Calculated properties

MgFe2O4 [Fd-3m]; r2SCAN+U; B0: 174 GPa [lab value: bulk modulus 170.5 GPa (spinel, 300 K, powder XRD equation of state)]
Co2CuGe2 [Pnma]; r2SCAN meta-GGA; B0: 144 GPa